Simulation summary

compound; space group; case; observed; functional; remark; VBM depth below vacuum [eV]
HfO2; -; (100) film, about 12 Å thick; -; HSE06@PBE; -; 8.92
SnSi3H; -; sheet, with Cl for the outermost H; -; vdW-DF-cx; -; 5.90
GaAl2PAs2; P3m1; (11-20) surface, 5.9 Å film; -; r²SCAN; -; 5.60
GeSSe; P3m1; sheet, 1-layer; -; r²SCAN; doubtful; 6.31
SiCO4; C2221; (110) surface, 4.4 Å film; -; PBE; -; 8.50
orthorhombic magnesium silicon nitride; Pna2_1; (100) face, film thickness 13.2 Å; -; HSE06@PBE; -; 5.72
InGaP2; Pmn2_1; (100) face, film thickness 4.0 Å; -; HSE06@PBE; -; 6.15
MgZnO2; R3m; (11-20) surface, 9.8 Å film; -; r²SCAN; -; 5.77
HgZnTe2; R3m; (11-20) face, film thickness 8.9 Å; -; PBE+D3; -; 5.04
half-Heusler ScAuSn; F-43m; (110) face, film thickness 4.5 Å; -; PBE; -; 4.13
hexagonal dilithium peroxide; P6_3/mmc; (11-20) face, film thickness 7.9 Å; -; rSCAN; -; 4.90
Pb4SnSe5; I4/mmm; (100) face, film thickness 8.6 Å; -; PBEsol; -; 4.48
In4GaPAs4; Imm2; (010) face, film thickness 6.3 Å; -; PBE; -; 4.73
Bi3SbS6; -; neutral missing sulfur atom (VS) (site 3 of 6) in a sheet, 30 atoms per supercell; -; PBE0@PBE; doubtful; 5.82
WMoSe4; Pmma; sheet, 1-layer; -; LDA; -; 5.24
Ge2Sb2Se5; Cm; (010) face, film thickness 8.4 Å; -; LDA; -; 4.79
GaAs; -; (110) film, about 10 Å thick; -; HSE06@PBE; -; 5.31
LiBeAs; P4/nmm; (001) face, film thickness 18.2 Å; -; vdW-DF-C09; -; 3.12
MoSeTe; P-3m1; sheet, 3-layer; -; HSE06@PBE; doubtful; 4.98
NaTaN2; R-3m; (11-20) face, film thickness 6.2 Å; -; PBEsol; -; 3.89
Sb4AsTe4Br; Cm; sheet, 1-layer; -; HSE06; doubtful; 5.58
Sc3InN4; R-3m; (11-20) surface, 8.1 Å film; -; PBE; -; 3.73
HfZrS4; I-4m2; (100) face, film thickness 10.1 Å; -; r²SCAN; -; 6.33
chalcopyrite silver gallium disulfide; I-42d; (110) face, film thickness 12.0 Å; -; PBE0@PBE; -; 7.21
copper monoiodide; P3m1; sheet, 3-layer; CuI (F-43m): ionisation energy = 5.2 eV; LDA; -; 4.98
Sc5InN6; C2/m; (100) face, film thickness 20.5 Å; -; PBE; -; 3.80
GaAlP2; R3m; (11-20) surface, 3.9 Å film; -; PBE; -; 5.70
4H-carborundum; -; (10-10) face, d_slab = 10.7 Å, hydrogen termination; -; PBEsol; -; 4.96
zinc-blende InP; F-43m; (110) surface, 10.5 Å film; ionisation energy = 5.85 eV ((110) face, photoemission); RPBE+D3(BJ); -; 5.24
SnSi2Ge3; P3m1; (11-20) face, d_slab = 6.1 Å, hydrogen termination; -; PBEsol; -; 4.68
AuScO2; P6_3/mmc; (10-10) face, film thickness 13.9 Å; -; WC; -; 5.21
Ga2AlAsSb2; P3m1; (11-20) face, film thickness 8.5 Å; -; HSE06; -; 5.21